DFT results

According to HISS, Zn2HgSe2Te(11-20) surface [P3m1] (6.3 Å film) has a theoretical band-gap energy of 2.4 eV.

At the DFT-HSE06 level, ZnAu4LaMg2(11-20) surface [R-3m] (11.3 Å film) shows a theoretical band-gap energy of 0.0 eV.

According to MS0, ordered Sr0.5Ca0.5Te2 [P4/nbm] has a theoretical band-gap energy of 0.5 eV.

According to DFT-r2SCAN, Bi2Ba4S [I4/mmm] has a theoretical band-gap energy of 0.9 eV.

At the vdW-DF-cx level, CuNi3(110) surface [P4/mmm] (7.0 Å film) shows a theoretical band-gap energy of 0.0 eV.

According to DFT-PBEsol, the (11-20) surface of Cd2HgSSe2 [P3m1] (6.4 Å film) has a theoretical band-gap energy of 1.3 eV.

At the r2SCAN+rVV10+SOC level, ordered In0.5Ga0.5As0.5Sb0.5(110) surface [P222_1] (17.3 Å film) shows a theoretical band-gap energy of 0.6 eV.

According to DFT-HSE06, SnRbCl2I [P-1] has a theoretical band-gap energy of 2.7 eV.

According to DFT (LDA), Cu2NiIr(110) surface [P4mm] (3.7 Å film) has a theoretical band-gap energy of 0.0 eV.

According to PBEsol+DMFT, Al3Fe3Cu2 [Immm] has a theoretical band-gap energy of 0.0 eV.

At the DFT-HSE06 level, BaN3Cl [P2_1/m] shows a theoretical band-gap energy of 5.4 eV.

According to HSE12s, TaMo8 [I4/mmm] has a theoretical band-gap energy of 0.0 eV.

According to HISS, BiZnBaSb(100) surface [I4/mmm] (6.8 Å film) has a theoretical band-gap energy of 0.0 eV.

According to M06-SX, ordered Nb3Te0.5S0.5 [Pm-3] has a theoretical band-gap energy of 0.0 eV.

At the DFT-HSE06 level, Sn8AgAu6 [R-3] shows a theoretical band-gap energy of 0.0 eV.

According to DFT-HSE06, BaSrCaLaTe4 [P2/m] has a theoretical band-gap energy of 0.0 eV.

At the HSEsol level, SnCs2Cl4Br2(100) surface [I4/mmm] (15.0 Å film) shows a theoretical band-gap energy of 3.5 eV.

According to r2SCAN+D3(BJ), BiSbSSeTe [Pm] has a theoretical band-gap energy of 0.4 eV.

At the HISS level, Zn3ZrY2(10-10) surface [P-3m1] (4.2 Å film) shows a theoretical band-gap energy of 0.0 eV.

At the DFT-HSE06 level, AgNi2Pd3V6 [C2/m] shows a theoretical band-gap energy of 0.0 eV.

At the DFT-PBEsol level, Mg2LaZn2 [I4/mmm] shows a theoretical band-gap energy of 0.0 eV.

In the lab, TiSe2 (P-3c1) shows a band gap of 0.11 eV (film, 2 layers, 10 K, ARPES). At the OFR2 level, CDW phase of 1T-TiSe2 shows a theoretical band-gap energy of 0.0 eV.

At the PBEsol+SOC level, PdErAsP [P4/nmm] shows a theoretical band-gap energy of 0.0 eV.

According to DFT-HSE06, Zn4Pd5Sc(110) surface [P4/mmm] (9.0 Å film) has a theoretical band-gap energy of 0.0 eV.